GW (G₀W₀@PBE) gives AlInP2 (space group P-4m2, tetragonal) (+1% uniaxial strain along [001], other dimensions held) a calculated minimum direct band gap of 2.424 eV. Experiment gives Al0.5In0.5P (alloy, F-43m) a smallest direct gap of 2.69 eV (film, 5 K).

PBE0@PBE gives Si3GeO8 (space group C2) (+3.38% shear strain between [010] and [001]) a calculated minimum direct band gap of 7.488 eV.

HSE06@PBE predicts that Al4GaYN6 (space group Cm, monoclinic) (+3% biaxial strain in the (100) plane) has a calculated minimum direct band gap of 3.765 eV.

revPBE gives TiHfSn2O6 (space group Amm2, orthorhombic) a calculated minimum direct band gap of 1.978 eV.

DFT-PBEsol predicts that anti-CdCl2-type cesium oxide (-3.6% biaxial strain in the (0001) plane) has a calculated minimum direct band gap of 1.543 eV. Measurements on unstrained Cs2O (R-3m) find a smallest direct gap of 2.2 eV (powder, 4.2 K, optical absorption).

HSE06@PBE gives AlGa5As6 (space group Cm, monoclinic) a calculated minimum direct band gap of 1.017 eV.

PBE+D3(BJ) gives InTeI (space group P2_1/c, monoclinic) a calculated minimum direct band gap of 1.028 eV.

DFT-PBEsol predicts that GeTi3O8 (space group C222, orthorhombic) has a calculated minimum direct band gap of 2.415 eV.

PBEsol+U+D3(BJ) predicts that SnZnO2 (space group P4mm, tetragonal) (at 2 GPa) has a calculated minimum direct band gap of 1.385 eV.

DFT (LDA) gives fluorite-type silica a calculated minimum direct band gap of 1.833 eV. Measurements on SiO2 (P42/mnm) find an optical gap of 8.75 eV (single crystal, 290 K, optical absorption threshold).

GLLB-SC gives MoW3S2Se6 (space group Pm, monoclinic) (+3% uniaxial strain along [010]) a calculated minimum direct band gap of 1.622 eV.

DFT-PBE predicts that Al2PSb (space group R3m, rhombohedral) has a calculated minimum direct band gap of 0.363 eV.

PW91 gives AuCsBr2Cl (space group Cm, monoclinic) (+3.38% shear strain between [100] and [010]) a calculated minimum direct band gap of 0.298 eV.

WC gives anatase-type ZrO2 (space group I41/amd) (-1.5% uniaxial strain along [001]) a calculated minimum direct band gap of 4.062 eV. In the lab, unstrained ZrO2 (monoclinic, P21/c) shows a smallest direct gap of 5.3 eV (electron energy loss spectroscopy).

HSE06@PBE gives HZO (HfZrO4) (space group P2_1/m, monoclinic) a calculated minimum direct band gap of 6.374 eV.

GLLB-SC gives TiAl2BaO6 (space group R32, rhombohedral) (at 4.5 GPa) a calculated minimum direct band gap of 3.104 eV.